First-principles data

M'-YTaO4 (P2/c), N substituting for O (NO) (3-fold site), dopant: N, 12.5%; PBE; length of lattice vector a 5.167 Å; lattice constant b 5.558 Å; length of lattice vector c 5.352 Å; ⟨dNN⟩ at the dopant site 1.953 Å; ΔV/V (per-atom volumes) 1.359 %
In2Ga2P3As (Amm2); r2SCAN; cell volume per atom 23.5 Å³ per atom
TiMoS4 (P-6m2), Nb substituting for Ti (NbTi), site fraction 1/4; PBE+D3(BJ); N(E) within ~0.4 eV of EF 0.301 states/eV per atom
AgMg3, (0001) film, about 12 Å thick, with Li for the outermost Ag; PBEsol; electron work function 3.82 eV
SrCaC2O6 (R-3); PBEsol; low-frequency dielectric constant 10.8
SnPtSe4 (C2/m), 2D form, 2 layers thick; rev-vdW-DF2; IP 5.55 eV
ordered In0.125Ga0.875Sb (P-4m2), dopants far apart; PBE; minimum In–In separation 6.284 Å
rock-salt PbTe (Fm-3m), (001) facet, 19.3 Å thick film; PBEsol; conduction band minimum below the vacuum level 3.72 eV [experiment: PbTe (Fm-3m): electron affinity = 4.6 eV]
HfB2 (P-3m1), neutral Hf-site vacancy (VHf), supercell of 54 atoms; PBEsol; N(E) within ~0.4 eV of EF 0.120 states/eV per atom
HfPtGe2 (Pmn21), (100) facet, 5.8 Å thick film; r2SCAN (remark: doubtful: it includes the strain energy of another functional's geometry); surface formation energy 1.47 J/m^2
HfZr2N3 (I4/mmm), (110) facet, 6.9 Å thick film; r2SCAN (remark: doubtful: it includes the strain energy of another functional's geometry); surface formation energy 1.61 J/m^2
Ba3As2O8 (R-3m); PBEsol; formation enthalpy -2.38 eV per atom [experiment: formation enthalpy = -3421.7 kJ/mol (298.15 K)]
Ge5Si (P3m1), P substituting for Si (PSi) (site 2 of 2), site fraction 1/6; LDA (remark: doubtful); total spin moment ms of the cell 0.000 μB; maximum atom-resolved spin moment 0.000 μB
CaAsTe3 (R-3); PBE+D3(BJ); length of lattice vector a 7.299 Å; length of lattice vector c 21.23 Å; ρ 5.064 g/cc; nearest-neighbor distance averaged over all atoms 2.683 Å; average layer spacing d_avg 7.077 Å
Ba3ZrTi2O9 (Amm2), neutral antisite Zr on the Ti sublattice (ZrTi), 30 atoms per supercell, pure elements as reference; LDA (remark: doubtful: it includes the strain energy of another functional's geometry); E_f -0.91 eV
HfFeSe (F-43m), (110) surface, 4.1 Å film; PBEsol (remark: doubtful); surface formation energy 1.64 J/m^2
InGaAsSb (Pmm2); PBEsol; length of lattice vector a 4.287 Å; lattice constant b 4.326 Å; length of lattice vector c 6.124 Å
ordered Ge1.5Si1.5N4 (Imm2), Al substituting for Ge (AlGe) (6-fold site), site fraction 1/6; r2SCAN; substitution energy -1.64 eV
wurtzite InN (P63mc); PBE+D3; cell volume per atom 16.2 Å³ per atom [experiment: volume = 15.39 Å³/atom (diffraction)]
PtNiGe2 (Pmn21), (100) surface, 7.2 Å film; PBEsol; surface formation energy 1.50 J/m^2
monoclinic KO3Cl (P21/m), (010) surface, 8.4 Å film; HSE06@PBE; IP 7.71 eV
Ti2NbN3 (I4/mmm); r2SCAN; length of lattice vector a 3.047 Å; length of lattice vector c 12.89 Å; ρ 6.401 g/cc; nearest-neighbor distance averaged over all atoms 2.110 Å; closest atom–atom distance 2.087 Å
CSi3 (P3m1), P substituting for C (PC) (site 1 of 2), site fraction 1/8; GFN1-xTB (tight binding); N(E) within ~0.4 eV of EF 0.142 states/eV per atom
chalcopyrite ZnGeAs2 (I-42d); optB86b-vdW; calculated Eg 0.00 eV [experiment: band gap = 1.15 eV (chalcopyrite, 300 K)]
BN (P-6m2); B3LYP; calculated largest spacing between adjacent energy levels near the Fermi level 6.082 eV; calculated E_gap (HOMO-LUMO) 6.082 eV [experiment: optical gap = 6.04 eV (deep-UV cryogenic micro-photoluminescence of the exciton)]
SnZnSe2 (R3m); HSE06@PBE; calculated Eg 0.63 eV
HfTiN (Pmn21), (100) surface, 6.3 Å film; PBE; surface formation energy 2.38 J/m^2
Al3B3N3Sb2P (P-62m); vdW-DF-cx (remark: doubtful: it includes the strain energy of another functional's geometry); formation energy referenced to the P-6m2 phases of AlBNP and AlBNSb -49.82 meV/atom
In3Ga2P3As2 (R3m), (11-20) surface, 8.2 Å film; PBEsol; IP 5.16 eV
rock-salt PbSe (Fm-3m); GFN1-xTB (tight binding); G_Hill 47.39 GPa; E_VRH 122.3 GPa; second-order elastic constant C11 284.4 GPa; second-order elastic constant C12 3.37 GPa; second-order elastic constant C44 18.07 GPa; Poisson's ratio (Hill) 0.290 [experiment: shear modulus = 25.4 GPa, Young's modulus = 64.8 GPa, C11 = 124 GPa (cubic), C12 = 19 GPa (300 K), C44 = 15.53 GPa (cubic, single crystal, 298 K), Poisson's ratio = 0.29 (rock salt, ultrasonic sound velocity)]
Pt2Mo-type VNi2 (Immm), (110) facet, 10.3 Å thick film; MACE-MPA-0 (machine-learned potential); surface formation energy 2.27 J/m^2
CSi5 (P3m1), Co substituting for Si (site 2 of 5), 1 in 20; PBE; N(E) within ~0.4 eV of EF 0.233 states/eV per atom